Computed values

When SrFeRuO6 (P312, no. 149) is calculated with r2SCAN, the net magnetic moment is 0.64 μB/atom. When Zn4InPbSi2As8 (Amm2, no. 38) (uniaxial strain ∥ [010]: -1%) is calculated with LDA, the density of states within about 0.4 eV of the Fermi level is 0.303 states/eV per atom. When CoPt2Pd2 (I4/mmm, no. 139) is calculated with PBEsol, the volume is 14.0 Å³/atom. We ran r2SCAN on CoCuBi (F-43m, no. 216) (remark: doubtful) and found that its net magnetic moment is 0.57 μB/atom. We ran r2SCAN on SrTiNiAs2 (C2) and found that its density of states within about 0.4 eV of the Fermi level is 0.582 states/eV per atom, its spin polarisation near the Fermi level is 2.54 %, its largest spin moment on one atom is 0.374 μB and its energy relative to the I-4m2 order is 102.2 meV/atom. When In2GaBNP3 (P1, no. 1) (-1% equibiaxial strain in (010)) is calculated with HSE06, the volume is 17.2 Å³/atom. When La2Rh3Al (R-3m, no. 166) is calculated with HSE06, the density of states within about 0.2 eV of the Fermi level is 0.271 states/eV per atom, the shear modulus (Hill average) is 43.79 GPa, the Young's modulus (Hill average) is 116.6 GPa, the elastic constant C11 is 187.9 GPa, the elastic constant C12 is 48.73 GPa and the elastic constant C13 is 85.76 GPa. When PdTe (F-43m, no. 216) is calculated with PBEsol, the volume is 26.3 Å³/atom. Experimentally, PdTe (P63/mmc) has a volume of 21.17 Å³/atom (diffraction). When TaTiCo4Al2 (P4/mmm, no. 123) is calculated with SevenNet-l3i5 (machine-learned potential), the bulk modulus is 178 GPa. When BeCN2 (I-42d, no. 122) (+1.5% equibiaxial strain in (001)) is calculated with PBE0, the calculated band gap is 6.72 eV. We ran r2SCAN+D3(BJ) on SO2 (I4_1/amd, no. 141) and found that its density is 3.300 g/cm³, its mean distance to the nearest neighbour is 1.877 Å, its lattice constant a is 3.884 Å, its lattice constant c is 8.548 Å and its shortest distance from S to another atom is 1.877 Å. Experimentally, SO2 (phase not stated) has a density of 1.928 g/cm³ (82 K). We ran MS-PBEl on Pb3HgS4 (P1, no. 1) (remark: doubtful: it includes the strain energy of another functional's geometry) and found that its formation energy is -0.33 eV/atom. When AgGaTe2 (I-42d, no. 122) (uniaxial ε_[110] = +1%, ε⊥ = 0) is calculated with HSE06, the mean distance to the nearest neighbour is 2.686 Å, the shortest distance from Te to its first shell of neighbours is 2.647 Å and the longest distance from Te to its first shell of neighbours is 2.813 Å. When MoCr7 (I4/mmm, no. 139) (P = 6 GPa) is calculated with LDA, the volume is 11.2 Å³/atom. When Ca2Li4Zn3Ga (P-4m2, no. 115) is calculated with r2SCAN, the formation energy is -0.13 eV/atom. We ran HSE06 on ordered In2Se0.5S0.5 (Amm2, no. 38) (+1.5% equibiaxial strain in (001)) and found that its calculated band gap is 0.00 eV. We ran LDA on La4Zn2In (R-3m, no. 166) and found that its volume is 27.9 Å³/atom. We ran r2SCAN on Rh4CuAl3 (R-3m) and found that its lattice constant a is 4.193 Å, its lattice constant c is 20.59 Å, its density is 8.837 g/cm³, its mean distance to the nearest neighbour is 2.547 Å, its shortest distance from Al to its first shell of neighbours is 2.533 Å and its longest distance from Al to its first shell of neighbours is 2.998 Å. We ran SevenNet-l3i5 (machine-learned potential) on PInO3 (Pnma, no. 62) and found that its shear modulus (Hill average) is 41.68 GPa, its Young's modulus (Hill average) is 106.5 GPa, its Poisson's ratio (Hill average) is 0.278, its longitudinal speed of sound in a polycrystal is 5.074 km/s, its transverse speed of sound in a polycrystal is 2.814 km/s and its elastic Debye temperature is 405.1 K. When MgFe6As4 (P-6m2, no. 187) is calculated with AM05 (remark: doubtful: it includes the strain energy of another functional's geometry), the formation energy is -0.15 eV/atom. When Zn6InO8 (Fm-3m, no. 225) (lattice fixed to that of Cu6InO8) is calculated with PBEsol, the calculated band gap is 0.00 eV. When Sr2HgSn (P4/mmm, no. 123) (P4/mmm site ordering, fraction of unlike pairs = 33%) is calculated with r2SCAN, the calculated band gap is 0.00 eV. When IrCo2Ni2 (C2/m, no. 12) is calculated with PET-OMat-S (machine-learned potential) (remark: without LO-TO splitting), the highest zone-center phonon frequency is 259 cm-1. When Y4Ru2NiGa (R-3m) is calculated with SevenNet-0 (machine-learned potential), the elastic constant C44 is 27.65 GPa, the Poisson's ratio (Hill average) is 0.366, the longitudinal speed of sound in a polycrystal is 4.180 km/s, the transverse speed of sound in a polycrystal is 1.921 km/s and the elastic Debye temperature is 235.8 K. When Be2NiPdO6 (R3, no. 146) is calculated with PBEsol (remark: doubtful: it relaxed to a cell whose proportions differ from the given one's by over 8%), the calculated band gap is 1.09 eV. When Hf2Mn (I4/mmm, no. 139) is calculated with r2SCAN, the elastic constant C13 is 77.46 GPa, the elastic constant C33 is 213.6 GPa, the elastic constant C44 is 39.95 GPa, the Poisson's ratio (Hill average) is 0.326, the longitudinal speed of sound in a polycrystal is 3.963 km/s and the transverse speed of sound in a polycrystal is 2.014 km/s. We ran HSE06 on Au5Zn (P-62m) (remark: doubtful: it includes the strain energy of another functional's geometry) and found that its formation energy is -0.09 eV/atom. We ran PBEsol on TaTiCo6 (Pmm2) (+2% biaxial strain in the (001) plane) and found that its calculated band gap is 0.00 eV. When B2 BaO is calculated with SevenNet-0 (machine-learned potential), the formation energy is -2.20 eV/atom. Measurements on BaO (Fm-3m) find a formation enthalpy of -553.5 kJ/mol, or -2.868 eV/atom. We ran PBEsol on Pt8Cu (I4/mmm) and found that its bulk modulus is 276 GPa. We ran PET-OMat-S (machine-learned potential) on LiErNiSn (F-43m) and found that its volume is 17.2 Å³/atom. We ran PET-OMat-S (machine-learned potential) on IrPt3 (P4/nmm, no. 129) and found that its volume is 15.3 Å³/atom.